When CsCrSO$_6$ (P312, #149) (in the CsMoSO$_6$ lattice) is calculated with LAK, the maximum site-projected spin moment is 1.453 Bohr magnetons.

When FePtSi (P6$_3$/mmc, #194) (in the FeNiSi lattice) is calculated with mBEEF, the magnetic moment is 0.7 Bohr magnetons per atom.

When Hf$_2$Ge (I4/mcm, #140) (ε = +3% along [110], all other strain components zero) is calculated with HSE06, the calculated bandgap is 0.0 eV. When unstrained Hf2Ge (I4/mcm) is measured, the band gap is 0 eV (metallic, no gap).

When Cu2MnHfS4 (I-42m) is calculated with HSE06, the unit-cell parameter a is 7.871 Å, the length of lattice vector b is 7.872 Å, the length of lattice vector c is 10.75 Å, the calculated density is 4.874 g/cm³, the average nearest-neighbor distance is 2.365 Å and the minimum distance from Hf to its nearest neighbors is 2.405 Å.

We ran MS2 on Ti$_5$In$_2$Sn (I4/mmm, #139) (remark: doubtful: it includes the strain energy of another functional's geometry) and found that its ΔH$_f$ is -0.3 eV/atom.

When Cd$_2$InSn (P2$_1$/m, #11) is calculated with r2SCAN, the calculated bandgap is 0.0 eV.

We ran GFN1-xTB (tight binding) on In$_2$Ga$_2$P$_3$Sb (Cm, #8) (-1.5% biaxial strain parallel to (010)) and found that its mean atomic volume is 25 Å3/atom.

When AuAlSe$_2$ (R-3m, #166) is calculated with rev-vdW-DF2 (remark: doubtful), the hole effective mass (harmonic mean over directions) is 0.513 m0.